According to DFT-PBE, rock-salt LaAs in Fm-3m (+3% biaxial strain in the (001) plane) has a lowest zone-centre optic mode frequency (negative when imaginary) of 88.19 cm⁻¹.

At the DFT-PBE level, ordered Mg0.5Zn0.5 in P63/mmc, no. 194 (+2.4% strain along [0001], no Poisson relaxation) shows a nearest-neighbor distance averaged over all atoms of 2.796 angstrom, a smallest first-neighbour distance of zinc of 2.581 angstrom and a longest Zn–neighbour distance in the first coordination sphere of 2.785 angstrom.

According to rigid-ion Morse (force field), rutile TiO2 in P42/mnm (+3% biaxial strain in the (100) plane) (remark: without LO-TO splitting) has an ω_max(Γ) of 847 cm⁻¹. When unstrained TiO2 (P42/mnm) is measured, the highest zone-centre phonon is 828 cm⁻¹ (300 K, polarised Raman).

According to PBEsol+D3(BJ), Cu2O (red copper oxide) in Pn-3m, no. 224 (biaxially strained by +2.4% in the (110) plane) has a volume of 12 Å3/atom. When unstrained Cu2O (Pn-3m) is measured, the volume is 12.97 Å³/atom (diffraction).

According to PBE+D3(BJ), Ti3ReS4Se4 in P-6m2 (on the lattice of Mo3ReS4Se4) has a nearest-neighbor distance averaged over all atoms of 2.442 angstrom and a mean distance d_avg of the 6 nearest atoms from the Ti site of 2.478 angstrom.

According to DFT (LDA), Ga3AlN3Sb in P3m1, no. 156 (+3% equibiaxial strain in (0001), other strain components zero) (remark: doubtful) has an average DOS within approximately ±0.2 eV of the Fermi level of 0.127 states/eV per atom.

At the EAM (force field) level, intermetallic Ti3Ni5 in Im-3m, no. 229 shows a K0 of 127 GPa.

According to SevenNet-l3i5 (machine-learned potential), the strontium zirconium lead oxide Sr2ZrPbO6 in P4/mmm, no. 123 (remark: without LO-TO splitting) has an ω_max(Γ) of 739 cm⁻¹.

At the DFT-r2SCAN level, K2WCl6 (dipotassium hexachlorotungstate) in Fm-3m, no. 225 shows an average DOS within approximately ±0.2 eV of the Fermi level of 1.155 states/eV per atom.

According to GFN1-xTB (tight binding), ordered NbS0.5Se1.5 in P3m1, no. 156 has a volume of 17 Å3/atom.

According to r2SCAN+D3(BJ), TaMoS2Se2 in P-6m2, no. 187 has an enthalpy of formation of -1.0 eV atom⁻¹.

At the SevenNet-0 (machine-learned potential) level, intermetallic Mo2Ru3 in R-3m, no. 166 (biaxially strained by -1% in the (10-10) plane) shows an energy relative to the unstrained structure of -0.011 meV per atom and a mean in-plane normal stress in the tension-positive convention of -1.698 GPa.

At the MACE-MPA-0 (machine-learned potential) level, MgRuO3 in R-3 (remark: doubtful: it relaxed to a cell whose proportions differ from the given one's by over 8%) shows a K0 of 135 GPa.

At the DFT-r2SCAN level, the tin bismuth tantalum oxide Sn2BiTaO6 in Pmm2, no. 25 (using the Pb2BiTaO6 cell parameters) shows a computed smallest direct gap of 2.037 eV.

According to DFT-PBEsol, Sr3GeS in P3m1, no. 156 (biaxially strained by +2% in the (0001) plane) has an energy relative to the unstrained structure of 3.959 meV per atom and a mean in-plane normal stress in the tension-positive convention of 1.160 GPa.

At the WC level, rhombohedral barium metatitanate in R3m, no. 160 (biaxially strained by +3% in the (0001) plane) shows a computed smallest direct gap of 3.237 eV. Experimentally, unstrained BaTiO3 (P4mm) has a smallest direct gap of 3.05 eV (298 K, optical absorption).

At the PBE+D3(BJ) level, BiSb3Se2Te4 in R3m, no. 160 (biaxially strained by -4.5% in the (0001) plane) shows a computed energy band gap of 0.0 eV.

According to DFT-PBEsol, a 2D sheet of niobium tungsten sulfide NbWS4 (ΔL/L0 = +2% along the in-plane direction orthogonal to a shortest lattice vector, other dimensions clamped) has a nearest-neighbor distance averaged over all atoms of 2.418 angstrom, a height difference Δz between the highest and lowest atoms of 3.106 angstrom, a smallest first-neighbour distance of niobium of 2.441 angstrom and a longest Nb–neighbour distance in the first coordination sphere of 2.480 angstrom.

According to DFT-PBE, the lanthanum yttrium scandium oxide La2YScO6 in Pm, no. 6 (remark: without LO-TO splitting) has an ω_max(Γ) of 570 cm⁻¹.

According to DFT-PBEsol, chalcopyrite zinc germanium diarsenide in I-42d, no. 122 (biaxially strained by -1% in the (110) plane) (remark: doubtful: the gap is so narrow that the bands may be inverted) has an electron effective mass of 0.02 mₑ.

At the DFT-PBE level, MoC (molybdenum monocarbide) in P63/mmc, no. 194 (using the MoN cell parameters) shows an average DOS within approximately ±0.2 eV of the Fermi level of 0.336 states/eV per atom.

According to MS2, the tin molybdenum sulfide SnMoS4 in P2/m, no. 10 (remark: doubtful: it includes the strain energy of another functional's geometry) has an enthalpy of formation of -0.4 eV atom⁻¹.

According to DFT (LDA), ordered Zr0.25Ti0.75Si in Pm, no. 6 has a volume of 15 Å3/atom.

At the PBE+U level, NdSe (neodymium monoselenide) in Fm-3m, no. 225 (using the NdTe cell parameters) shows a magnetic moment of 2.0 μB per atom.